DFT results

- hexagonal SiSn (P63mc), +1% (0001) biaxial strain: DFT-PBE (remark: doubtful) mean biaxial stress (tension positive) 1.394 GPa
- SnSi5Ge6 (C2), +1% biaxial strain in the (010) plane: GFN1-xTB (tight binding) direction-averaged hole mass mh (harmonic mean) 0.176 m_e, strain energy 1.564 meV per atom, mean biaxial stress (tension positive) 1.043 GPa
- orthorhombic Ta2O5 (ditantalum pentoxide) (Pmm2), -3% (001) biaxial strain: DFT-r2SCAN lattice parameter a 3.724 Å, lattice parameter b 7.114 Å, c-axis lattice parameter 6.336 Å, ρ 8.743 g/cm^3, avg. NN distance rNN 1.909 Å, d_min(O–first shell) 1.887 Å; vs expt.: unstrained Ta2O5 (phase not stated): density = 8.2 g/cm³ (printed as specific gravity)
- monoclinic hafnium zirconium tungsten carbide (HfZr2WC4) (Cm), under uniaxial strain of +1% in the [001] direction: DFT-PBEsol d_max from C to its first coordination shell 2.355 Å, average transverse strain -0.223 %
- monoclinic SnSi4C (Cm), -2.25% (010) biaxial strain: DFT-PBE cell volume per atom 19.4 Å^3/atom
- rock-salt rubidium bromide, ε_biax = +3% in the (110) plane, all other strains zero: DFT-PBEsol softest optical mode frequency at q = 0 (negative if unstable) 68.22 cm⁻¹, one-third of the trace of the high-frequency dielectric tensor 2.529, mean long-wavelength refractive index 1.590; vs expt.: unstrained RbBr (Fm-3m): refractive index = 1.553 (single crystal, at 589 nm, 298 K); unstrained RbBr (NaCl type, Fm-3m): electronic permittivity = 2.34
- tetragonal potassium sodium lithium selenide (KNaLi2Se2) (P4mm), +1% (001) biaxial strain: DFT-PBE cell volume per atom 23.0 Å^3/atom
- orthorhombic CaZrO3 (calcium zirconium trioxide) (Pnma), in the CrZrO3 lattice: HSEsol theoretical VBM–CBM gap 5.13 eV
- orthorhombic GeSiO4 (Pmn21), [001]–[100] shear strain: +4.5%: DFT (LDA) theoretical VBM–CBM gap 2.93 eV
- trigonal In6P2As3Sb (P3m1): PET-OMAD-S (machine-learned potential) (remark: without LO-TO splitting) ω_max(Γ) 194 cm⁻¹
- rhombohedral MoNbCN (R3m), -2% (0001) biaxial strain: DFT (LDA) DOS within ~0.2 eV of EF 0.363 states/eV per atom, average electron speed at the Fermi level 5.476 10⁵ m/s
- tetragonal Ga2AsBi (P-4m2): PBE0 theoretical VBM–CBM gap 0.00 eV
- rhombohedral Ga7P6As (R3m): PET-MAD-S 1.6 (machine-learned potential) cell volume per atom 20.6 Å^3/atom
- monoclinic Ta-W-Mo compound TaW2Mo2 (Cm): DFT-PBE DOS within ~0.2 eV of EF 0.423 states/eV per atom
- NiWO4 (P2/c), +2% uniaxial strain along [100]: SevenNet-l3i5 (machine-learned potential) (remark: not the ground state; without LO-TO splitting) ω_max(Γ) 838 cm⁻¹; vs expt.: unstrained NiWO4 (wolframite, monoclinic, P2/c): highest zone-centre phonon = 891 cm⁻¹ (powder, Raman)
- B2NP (R3m), -0.75% biaxial strain in the (0001) plane: HSE06@PBE theoretical VBM–CBM gap 1.02 eV
- trigonal AlBiPAs (P3m1): DFT-PBE DOS within ~0.4 eV of EF 0.301 states/eV per atom
- hexagonal rubidium lithium copper sulfide (RbLi2CuS2) (P-6m2): DFT-PBEsol cell volume per atom 19.5 Å^3/atom
- tetragonal potassium indium hafnium oxide (KInHf2O6) (P4/mmm), at 7.5 gigapascals: DFT-PBEsol cell volume per atom 12.9 Å^3/atom
- rock-salt magnesium monoxide, uniaxially strained by +3% along [111], zero transverse strain: DFT-PBEsol direction-averaged hole mass mh (harmonic mean) 0.838 m_e, strain energy 8.723 meV per atom, σ (uniaxial, tension positive) 10.27 GPa
- CSi5 (P3m1): rSCAN DOS within ~0.2 eV of EF 0.063 states/eV per atom
- Gd3WC7 (Cmcm): PBE+U cell volume per atom 12.6 Å^3/atom
- orthorhombic Pb3GeSn2 (Imm2), [100]–[010] shear strain: +4.5%: DFT-PBE avg. NN distance rNN 2.870 Å, d_min(Ge–first shell) 2.768 Å, d_max from Ge to its first coordination shell 2.837 Å
- cubic Mg-Bi compound Mg2Bi (Fm-3m): DFT-PBE theoretical VBM–CBM gap 0.00 eV
- cubic TiSiO4 (titanium orthosilicate) (F-43m), in the ZrSiO4 lattice: DFT-PBE bulk modulus B 63 GPa
- gupeiite (triiron silicide), at 10 gigapascals: DFT-PBE magnetic moment 1.19 μ_B/atom; vs expt.: Fe3Si (D0_3 (AlFe3 type), Fm-3m) at ambient pressure: saturation moment per atom = 1.21 μB (6.5 K)
- Ti3FeSi4 (R3): PET-OMat-S (machine-learned potential) E_form -0.48 eV atom⁻¹
- orthorhombic ZrSi2O6 (C222): DFT (LDA) theoretical direct band gap 5.094 eV
- hexagonal WSeTe (P-6m2): PBE+D3(BJ) theoretical VBM–CBM gap 0.73 eV
- orthorhombic Ni-Ga-Bi compound Ni2GaBi (Pmn21), -0.8% (001) biaxial strain: DFT-PBE d_max from Ni to its first coordination shell 2.980 Å, (001) out-of-plane strain 1.081 %
- trigonal Zn2EuPAs (P3m1): SevenNet-0 (machine-learned potential) E_form -0.73 eV atom⁻¹
- monoclinic La5Si5I3 (C2/m): DFT-r2SCAN DOS within ~0.4 eV of EF 0.345 states/eV per atom